DFT results

* rhombohedral PtF₃ in R-3, #148: r2SCAN ∂E_g/∂p 7.2 meV/GPa, calculated band-gap deformation potential dE_g/d ln V -0.30 eV, calculated dE_g^dir/d ln V 0.51 eV, fractional change in magnetic moment per fractional change in volume 0.00, bulk modulus (K) 41.8 GPa
* monoclinic C₇H₇N₃O₂ in Pc, #7: r²SCAN+rVV10 cell volume per atom 9.1 Å3/atom [experimental value: volume 9.57 Å³/atom (120 K, diffraction)]